First-principles data

We ran HSE06+D3 on C4H6N6O3 in C2/c (-2.4% biaxial strain in the (001) plane) and found that its a is 12.45 angstrom, its b-axis length is 8.523 angstrom, its c is 7.247 angstrom, its density ρ is 1.699 g/cm^3, its average nearest-neighbor distance is 1.144 angstrom and its shortest O nearest-neighbour distance is 0.993 angstrom. As measured, C4H6N6O3 (C2/c) has a = 12.844, b = 8.919, c = 6.988 Å (100 K, X-ray diffraction, on the paper's own axes). We ran DFT (r2SCAN) on tungsten diarsenide (WAs2) in No. 12 ((100) in-plane biaxial strain of +2.4%) and found that its a is 9.042 angstrom, its b-axis length is 3.431 angstrom, its c is 7.899 angstrom, its density ρ is 10.50 g/cm^3, its average nearest-neighbor distance is 2.549 angstrom and its shortest As nearest-neighbour distance is 2.428 angstrom. When WAs2 (C2/m) is measured, a = 9.085, b = 3.318, c = 7.69 Å (powder, X-ray diffraction, on the paper's own axes).